{"formula": "ZrPtSn", "sg": "F-43m", "xc": "the study of doping limits (r2SCAN+rVV10, against HSE06's band edges)", "p-type doping limit above the VBM [eV]": -0.57, "CBM energy minus n-type Fermi-level pinning energy [eV]": -0.51}
{"formula": "ErCo3Si2", "sg": "P63/mmc", "case": "(11-22) surface, no spin", "xc": "r²SCAN", "surface energy [J/m^2]": 2.42}
{"formula": "Ba2(AsO4)Cl", "sg": "Pbcm", "xc": "HSE06", "theoretical Eg [eV]": 6.10}
{"formula": "RhV4S8(1 -1 0) slab", "sg": "P-1", "xc": "RPBE", "adsorption energy of atomic hydrogen at the GGA-RPBE level [eV]": -0.02}
{"formula": "2H-tantalum disulfide", "xc": "r2SCAN+rVV10", "mass per unit volume [g/cc]": 6.96, "energy above the lowest-energy combination of other phases [meV/atom]": -12, "experiment": "density = 6.86 g/cm³ (hexagonal)"}
{"formula": "ordered Mg0.5Zn0.5Se", "sg": "P-4m2", "xc": "r²SCAN", "mass per unit volume [g/cc]": 4.20, "energy above the lowest-energy combination of other phases [meV/atom]": 19, "cohesion energy [eV atom⁻¹]": 3.20}
{"formula": "Sc6Co8Ni8Si7", "sg": "Fm-3m", "xc": "r²SCAN", "mean atomic volume [A^3/atom]": 12.7}
{"formula": "InGaSn2", "sg": "I-42d", "xc": "r2SCAN+rVV10", "ΔEf [eV atom⁻¹]": 0.12}
{"formula": "KSr4GdYAl(BO3)6", "sg": "P1", "xc": "HSE06", "theoretical smallest valence-to-conduction band separation at the same k-point [eV]": 6.74}
{"formula": "tetragonal spinel CuRh2O4", "xc": "r2SCAN+U", "maximum on-site magnetic moment [Bohr magnetons]": 0.43, "saturation magnetization [T]": 0.15, "magnitude of the spin polarization at the Fermi level [%]": 93, "energy by which FM order is favored over the best competing order [meV per magnetic atom]": 6, "experiment": "ordered moment = 0.56 μB (tetragonally distorted spinel, powder, for Cu, 4 K, neutron scattering)"}
{"formula": "NdPt", "sg": "Pnma", "xc": "r²SCAN", "modulus of rigidity [GPa]": 32, "Young's modulus [GPa]": 86}
{"formula": "Ag7MgAl7RuF32", "sg": "P1", "xc": "r²SCAN", "bulk elastic modulus [GPa]": 68}
{"formula": "Mo4AgB4Sb(0 1 0) slab", "sg": "C222_1", "xc": "RPBE", "adsorption energy of atomic hydrogen at the GGA-RPBE level [eV]": 0.52}
{"formula": "Bi3Te2Se", "sg": "P-3m1", "xc": "r2SCAN+D4", "mean atomic volume [A^3/atom]": 33.7}
{"formula": "CeIn(BO3)2(0001) slab", "sg": "R-3", "xc": "r²SCAN", "surface energy [J/m^2]": 1.09}
{"formula": "Na3BaMo4O12", "sg": "Im-3", "xc": "r²SCAN", "bulk elastic modulus [GPa]": 146}